DFT results

| Formula | Symmetry | Theory | Atomic volume [Å³/atom] | measured |
|---|---|---|---|---|
| C<sub>24</sub>H<sub>20</sub>N<sub>2</sub>O<sub>6</sub> | No. 2 | r²SCAN+rVV10 | 9 | - |
| CuZnNiF<sub>6</sub> | No. 102 | r²SCAN+U | 11 | - |
| CaMgCdF6 | P42nm | DFT-r2SCAN | 14 | - |
| C<sub>30</sub>H<sub>20</sub>Co<sub>2</sub>N<sub>6</sub>O<sub>8</sub> | No. 2 | r²SCAN+rVV10 | 10 | - |
| VCo<sub>4</sub>Pt | No. 191 | DFT-r2SCAN | 12 | - |
| CaY<sub>2</sub>CSb | No. 123 | DFT-r2SCAN | 23 | - |
| RbAgRuBr6 | C2 | r²SCAN+rVV10 | 33 | - |
| ScNiAl3 | P21/m | DFT-r2SCAN | 16 | - |
| AgZn<sub>2</sub>F<sub>5</sub> | No. 63 | DFT-r2SCAN | 13 | - |
| VCuZn | I4mm | DFT-r2SCAN | 13 | - |
| CrMnAl | I4mm | DFT-r2SCAN | 14 | - |
| Hf2IrAu | P4/mmm | DFT-r2SCAN | 18 | - |
| Cs4OBr2 | I4/mmm | r²SCAN+rVV10 | 42 | - |
| Nb<sub>5</sub>IrPt<sub>4</sub> | No. 123 | DFT-r2SCAN | 16 | - |
| Ga3Al8 | C2/m | DFT-r2SCAN | 16 | - |
| KTl(BH<sub>4</sub>)<sub>2</sub> | No. 166 | DFT-r2SCAN | 12 | - |
| KNa4SbO5 | C2/m | DFT-r2SCAN | 15 | - |
| C<sub>5</sub>H<sub>7</sub>N<sub>3</sub>S | No. 14 | r²SCAN+rVV10 | 10 | volume 10.14 Å³/atom (153 K, diffraction) |
| Cs<sub>3</sub>(B<sub>12</sub>H<sub>12</sub>)Cl | No. 166 | DFT-r2SCAN | 13 | - |
| Tl2Sn3S6 | C2/m | r²SCAN+rVV10 | 26 | - |
| CsRbEu2Bi2 | P4mm | r²SCAN+rVV10 | 46 | - |
| Sc<sub>8</sub>FeBi<sub>2</sub> | No. 71 | DFT-r2SCAN | 22 | - |
| ScZr2 | C2/m | DFT-r2SCAN | 24 | - |
| Rb<sub>4</sub>Cd<sub>3</sub>SnBr<sub>12</sub> | No. 229 | r²SCAN+rVV10 | 34 | - |
| C<sub>15</sub>H<sub>15</sub>Br<sub>2</sub>Cu<sub>2</sub>N<sub>3</sub>O<sub>3</sub> | No. 2 | r²SCAN+rVV10 | 10 | - |
| SrPd<sub>4</sub>Au<sub>2</sub> | No. 139 | DFT-r2SCAN | 18 | - |
| Y<sub>14</sub>ScMg | No. 38 | DFT-r2SCAN | 32 | - |
| C24H14N2 | P21 | r²SCAN+rVV10 | 10 | - |
| IrPdZnIn | No. 47 | DFT-r2SCAN | 15 | - |
| Y<sub>4</sub>CoSe<sub>3</sub> | No. 13 | DFT-r2SCAN | 24 | - |
| Cu<sub>3</sub>Mn<sub>3</sub>Se<sub>8</sub> | No. 166 | DFT-r2SCAN | 20 | - |
| Dy<sub>4</sub>NiGa<sub>12</sub> | No. 229 | DFT-r2SCAN | 18 | - |